DFT (PBE) predicts that hexagonal delafossite ScCuO₂ has a calculated E_g^dir of 2.383 eV. When ScCuO2 (3-layer polytype, R-3m) is measured, the optical gap is 3.88 eV (powder, UV-vis absorption spectra). DFT (PBEsol) predicts that ordered In₀.₅Al₀.₅Sb (R3m, No. 160) has a calculated VBM–CBM gap of 0.40 eV. DFT (PBE) predicts that half-Heusler BiCoZr (uniaxial strain ∥ [001]: -1%) has a V/N of 20.3 Å³ per atom. SevenNet-l3i5 (machine-learned potential) predicts that Zr₂CoCu intermetallic (Pm, No. 6) (uniaxial strain ∥ [001]: +1.5%) has a V/N of 17.1 Å³ per atom. MS2 predicts that the hafnium zirconium molybdenum nitride Hf₂ZrMoN₄ (P4mm, No. 99) has a DOS near E_F (about ±0.2 eV) of 0.405 states/eV per atom. MACE-MPA-0 (machine-learned potential) gives the hafnium chromium nitride HfCr₃N₄ (Pm-3m, No. 221) (remark: not the ground state) a longitudinal wave velocity of the polycrystalline aggregate of 6.367 km/s, a transverse sound velocity v_t of the polycrystalline aggregate of 3.216 km/s and a θ_D^el of 502.7 K. DFT (PBEsol) gives SbTiO₃ (R3m, No. 160) a V/N of 12.9 Å³ per atom. DFT (PBEsol) gives ordered Ge₀.₂Sn₀.₈ (R-3m, No. 166) (uniaxial strain ∥ [010]: +2.4%) a calculated VBM–CBM gap of 0.00 eV. rSCAN predicts that ScTaGa2As2 (F222) has a DOS near E_F (about ±0.2 eV) of 0.359 states/eV per atom. GFN1-xTB (tight binding) gives NbW3S3Se5 (Cm) (-0.5% uniaxial strain along [001]) a DOS near E_F (about ±0.4 eV) of 0.303 states/eV per atom, a total energy per atom referenced to zero strain of 0.204 meV per atom and a stress along the uniaxial loading direction (positive for tension) of -0.793 GPa. r2SCAN meta-GGA gives HfZrCN (P4/mmm) a stiffness matrix element C13 of 111.5 GPa, a stiffness matrix element C33 of 556.8 GPa, a stiffness matrix element C44 of 184.8 GPa, a ν_VRH of 0.196, a longitudinal wave velocity of the polycrystalline aggregate of 7.246 km/s and a transverse sound velocity v_t of the polycrystalline aggregate of 4.455 km/s. GW (G0W0 from LDA) gives TiSiO₄ (Cmmm, No. 65) a calculated E_g^dir of 2.782 eV. DFT (PBE) gives the hafnium molybdenum nitride HfMoN₂ (P-3m1, No. 164) a DOS near E_F (about ±0.2 eV) of 0.286 states/eV per atom, a mean magnitude of the group velocity on the Fermi surface of 3.790 10⁵ m/s, a G_Hill of 191.5 GPa, an E_Hill of 470.3 GPa, a stiffness matrix element C11 of 469.9 GPa and a stiffness matrix element C12 of 152.3 GPa. DFT (PBEsol) predicts that Li₂AuGa intermetallic (F-43m, No. 216) has a DOS near E_F (about ±0.2 eV) of 0.295 states/eV per atom, a mean magnitude of the group velocity on the Fermi surface of 10.42 10⁵ m/s, a directionally averaged bare plasma frequency of 7.704 eV and a directionally averaged resistivity–mean free path product of 8.935 10⁻¹⁶ Ω m². r2SCAN meta-GGA gives Zn6S5Se (P3m1) (remark: doubtful: it includes the strain energy of another functional's geometry) a heat of formation of -0.95 eV per atom. SevenNet-l3i5 (machine-learned potential) predicts that ZnHgSeTe (P3m1, No. 156) (remark: without LO-TO splitting) has an ω_max(Γ) of 165 cm^-1. DFT (PBE) gives the scandium indium nitride Sc₅InN₆ (P2/m, No. 10) (uniaxial strain ∥ [010]: +2%) a longest N bond length in the first coordination shell of 2.344 Å and a strain averaged over the two transverse directions of -0.387 %. rev-vdW-DF2 gives ottemannite Sn2S3 (Pnma) (+2.25% shear strain between [010] and [001]) (remark: doubtful) an effective mass of electrons of 0.79 m_e. HSE06 hybrid DFT gives SiGeO4 (P21) (+3% biaxial strain in the (001) plane) a calculated E_g^dir of 6.155 eV. MACE-MPA-0+D3(BJ) (machine-learned potential) gives ordered Ga₀.₇₅Al₀.₂₅As (P3m1, No. 156) (uniaxial strain ∥ [0001]: +1.5%) (remark: without LO-TO splitting) an ω_max(Γ) of 341 cm^-1. DFT-LDA predicts that ordered SnS₁.₅Se₀.₅ (Imm2, No. 44) (uniaxial strain ∥ [100]: +1.2%) (remark: doubtful) has a hole effective mass (harmonic mean over directions) of 0.716 m_e. PBE+rVV10L gives L12 Fe₃Ge a DOS near E_F (about ±0.2 eV) of 0.709 states/eV per atom, a mean magnitude of the group velocity on the Fermi surface of 2.500 10⁵ m/s, a spin polarisation in the vicinity of the Fermi level of -62.77 % and a largest atomic spin magnetic moment of 2.133 μB. Experimentally, it has an ordered moment of 2.2 μB (for Fe, by magnetisation measurements). PBE+D3(BJ) predicts that Ga₄TeSe₂S (R3m, No. 160) (uniaxial strain ∥ [11-20]: -0.75%) has an effective mass of electrons of 0.12 m_e. r2SCAN meta-GGA gives the bismuth tantalum sulfide Bi₂TaS₃ (P-3m1, No. 164) (P = 1 GPa) (remark: doubtful) a DOS at the Fermi level of 0.595 states/eV per atom. DFT (PBEsol) predicts that PtAu (R-3m) (+1.6% biaxial strain in the (0001) plane, other dimensions held) has an average nearest-neighbor distance of 2.862 Å, a minimum distance from Au to its nearest neighbors of 2.862 Å and a longest Au bond length in the first coordination shell of 2.866 Å. DFT (PBEsol) predicts that a 2D form of Ge₂MoCrTe₆ has an EA of 4.83 eV. r2SCAN+D3(BJ) gives WMoS2Se2 (Cm) (+0.75% biaxial strain in the (100) plane) a longest S bond length in the first coordination shell of 2.421 Å and a strain component in the direction normal to (100) of -0.430 %. TPSS predicts that GaIn₃SbAs₃ (Pmm2, No. 25) (under biaxial strain of +2% in the (001) plane) has a V/N of 29.9 Å³ per atom. DFT (PBEsol) predicts that CoNiSn₂ intermetallic (Pmc2₁, No. 26) (at the lattice parameters of CoNiGe₂) has a DOS near E_F (about ±0.2 eV) of 0.336 states/eV per atom. PW91 gives the potassium molybdenum sulfide KMo₂S₆ (Fd-3m, No. 227) (remark: doubtful) a DOS near E_F (about ±0.4 eV) of 0.593 states/eV per atom. SevenNet-l3i5 (machine-learned potential) gives TaW4C5 (P-6m2) a V/N of 10.7 Å³ per atom. DFT (PBEsol) gives the tin nitride Sn₃N₄ (P31c, No. 159) (remark: without LO-TO splitting) an ω_max(Γ) of 754 cm^-1.